First-principles data

## orthorhombic SiS (space group Pmma)
r2SCAN meta-GGA results
calculated bandgap energy: 0.42 eV

## rhombohedral AgCr(SeO3)2 (space group R-3)
r2SCAN meta-GGA results
bulk modulus B: 79 GPa

## RaPtH3 (space group I4/mmm)
r2SCAN+rVV10 results
crystal density: 9.76 g/cm3
cohesive energy: 3.57 eV per atom

## NaSbSe2 (space group C2/c)
r2SCAN meta-GGA results
net magnetic moment μ: 0.00 μB/atom

## orthorhombic Y3TaO7 (space group C222_1)
r2SCAN meta-GGA results
volume: 13.3 A^3/atom
lab value: volume 13.17 Å³/atom (diffraction)

## orthorhombic Mg3Ga2P4 (space group Pbam)
r2SCAN meta-GGA results
crystal density: 3.05 g/cm3
cohesive energy: 3.20 eV per atom

## monoclinic Y4ZrRu2N (space group C2/c), (310)-oriented surface
r2SCAN meta-GGA results
surface energy σ: 1.44 J/m2

## monoclinic CsBi(CO3)2 (space group P2_1)
r2SCAN+rVV10 results
net magnetic moment μ: 0.00 μB/atom

## hexagonal Sr2C12HF (space group P-6m2)
r2SCAN meta-GGA results
crystal density: 3.28 g/cm3
energy above the convex hull of competing phases: 11 meV/atom
cohesive energy: 6.62 eV per atom
total density of states (TDOS) at EF: 0.18 per eV per atom

## rhombohedral CdAlSbTe (space group R3m), temperature: 300
Boltzmann equation in r2SCAN results
lattice thermal conductivity (κxx + κyy + κzz)/3 at 300 K in r2SCAN: 8.8 W m⁻¹ K⁻¹
lowest principal lattice thermal conductivity at 300 K from the phonon Boltzmann equation with r2SCAN force constants: 7.29 W m⁻¹ K⁻¹
ratio of maximum to minimum directional lattice thermal conductivity at 300 K from the Boltzmann transport equation with the r2SCAN functional: 1.31
r2SCAN Boltzmann-equation mean phonon linewidth relative to frequency at 300 K: 0.88 %
r2SCAN BTE coherent share of κ_lat at 300 K: 0.42 %

## orthorhombic Sc2SnSe4 (space group Pnma)
r2SCAN+rVV10 results
net magnetic moment μ: 0.00 μB/atom

## tetragonal Ba4HfTi3O12 (space group I4mm)
r2SCAN with independent particles and HSE06's gap results
Abbe number (νd): 23.9
variation of the optical absorption onset with polarisation: 0.29 eV
ion-clamped dielectric constant within the independent-particle approximation (IPA): 4.75
maximum theoretical power conversion efficiency (PCE) of a solar absorber layer 500 nm thick: 0.0 %
optical absorption coefficient α at 589 nm: 0.00 per μm

## monoclinic TaOBr3 (space group P2_1/m)
r2SCAN meta-GGA results
shear modulus: 7 GPa
elastic modulus: 18 GPa

## r-BS (space group R-3m)
rev-vdW-DF2 results
formation energy from the elements: -0.46 eV per atom

## hexagonal CoRu3 (space group P-6m2)
r2SCAN meta-GGA results
net magnetic moment μ: 0.41 μB/atom

## beta-Si3N4 (space group P6_3/m), (11-20)-oriented surface
r2SCAN meta-GGA results
surface energy σ: 2.16 J/m2
lab value: Si3N4 (phase not stated): mean surface energy 1.8 J/m² (clean powder)